Simulation summary

In the lab, PbSe (Fm-3m) shows a formation enthalpy of -24.6 kcal/mol (clausthalite). SCAN predicts that clausthalite (PbSe) has a ΔH_f of -0.56 eV atom⁻¹.

hybrid DFT (HSE06) predicts that DyFeO3 orthoferrite (r2SCAN-D4 optimized structure) (remark: on the structure from r²SCAN+D4) has a clamped-ion dielectric permittivity ε(∞) of 4.99.

In the lab, Te (P3121) shows a = 4.45, c = 5.88 Å (A8). DFT (r2SCAN) gives Te-I a lattice parameter a of 4.552 Å and a c-axis length of 5.927 Å.

Experiment gives NiSO4 (Cmcm) a volume of 10.68 Å³/atom (diffraction). revPBE+D3 predicts that NiSO4 [Cmcm] (remark: D3 may have made this false) has a volume per atom of 10.8 Å3/atom.

Measurements on Cs2TeBr6 (Fm-3m) find an optical gap of 2.2 eV (optical). r2SCAN+rVV10 with independent particles and HSE06's gap, where absorption reaches 1 per μm predicts that vacancy-ordered double perovskite Cs2TeBr6 [Fm-3m] (on the r2SCAN+rVV10 structure) (remark: by direct transitions alone, 0.30 eV above the indirect gap) has a computed optical gap of 2.81 eV.

Experiment gives FeTe (P4/nmm) an ordered moment of 2.3 μB (for Fe, approximate). DFT (r2SCAN) gives tetragonal FeTe [P4/nmm] a spin magnetic moment μ_S on the iron atom of 3.09 μB.

PBE0 gives cubic SrF2 a computed min. direct gap of 9.84 eV.

Measurements on Ag2WO4 (Fd-3m) find a band gap of 3.21 eV (powder, diffuse reflectance). r2SCAN0 predicts that cubic Ag2WO4 has a computed min. direct gap of 4.43 eV.

When Ni3Al (Pm-3m) is measured, the ordered moment is 0.075 μB (cubic Cu3Au type (L1_2), for Ni, magnetisation). r2SCANh predicts that L12 Ni3Al has a spin magnetic moment μ_S on the nickel atom of 0.46 μB.

In experiments on BeH2 (phase not stated), the formation enthalpy is -4.6 kcal/mol (298.15 K). optB86b-vdW predicts that body-centered orthorhombic BeH2 has a ΔH_f of -0.10 eV atom⁻¹.

In the lab, VCo3 (P63/mmc) shows a = 5.032, c = 12.27 Å (diffraction). AM05 gives VCo3 [P63/mmc] a lattice parameter a of 4.909 Å and a c-axis length of 11.964 Å.

revPBE+D3 predicts that Cs2SnI6 [Fm-3m] (remark: without LO-TO splitting) has a top zone-centre optical mode of 155 1/cm.

In the lab, BeTe (F-43m) shows a = 5.61 Å (sphalerite). r2SCAN+rVV10 predicts that BeTe [F-43m] has a lattice parameter a of 5.638 Å.

HSEsol predicts that C15 NbCo2 [Fd-3m] (remark: in its own antiferromagnetic order) has a total magnetic moment per atom of 0.00 μ_B/atom.

When Mg2SiO4 (Pnma) is measured, the formation enthalpy is -2174.4 kJ/mol (forsterite, 298 K, assessed for consistency with phase equilibria). BLYP predicts that forsterite (Mg2SiO4) [Pnma] has a ΔH_f of -2.95 eV atom⁻¹.

In the lab, YAuGe (P63mc) shows a Debye temperature of 289 K (calorimetric, T^3 term of the low-temperature specific heat). revPBE+D3 predicts that yttrium gold germanide (YAuGe) [P63mc] has a v_L of 4.27 km/s, a S-wave velocity V_S of 2.39 km/s and a θ_D of 291 K.

Experimentally, FeWO4 (P2/c) has an ordered moment of 4.75 μB (for Fe, 30 K, neutron powder diffraction). r2SCAN+rVV10 predicts that ferberite (FeWO4) [P2/c] has a spin magnetic moment μ_S on the iron atom of 3.37 μB.

As measured, LiGaSe2 (Pna21) has a volume of 22.98 Å³/atom (diffraction). r2SCAN0 predicts that β-NaFeO2-type LiGaSe2 has a volume per atom of 23.1 Å3/atom.

rVV10 gives neodymium nickel boride (Nd3Ni13B2) [P6/mmm] (remark: 4f moments left out) a spin magnetic moment μ_S on the nickel atom of 0.27 μB.

As measured, Ni3P (I-4) has a volume of 10.98 Å³/atom (diffraction). revTPSS gives Ni3P [I-4] a volume per atom of 10.5 Å3/atom.

Experiment gives Al2O3 (R-3c) an electronic permittivity of 3.1 (single crystal, 300 K). DFT (r2SCAN) predicts that alpha-Al2O3 [R-3c] has a clamped-ion dielectric permittivity ε(∞) of 3.05.

Measurements on Ba0.6Sr0.4TiO3 (alloy, Pm-3m) find a smallest direct gap of 3.55 eV (film, optical transmission). r2SCAN0 gives barium strontium titanium oxide (Ba3Sr2Ti5O15) [C2/m] a computed min. direct gap of 4.49 eV.

Experimentally, SrB6 (Pm-3m) has a = 4.193 Å. RPBE gives strontium boride (SrB6) [Pm-3m] a lattice parameter a of 4.228 Å.

DFT (r2SCAN) predicts that antiferroelectric KCN has a volume per atom of 22.5 Å3/atom.